Simulation summary

HSE06@PBE run on InS (P63/mmc), sheet, 2 layers finished: calculated smallest direct gap = 2.203 eV; vs lab value: bulk InS (orthorhombic, Pnnm): smallest direct gap = 2.58 eV (single crystal, 10 K, optical absorption)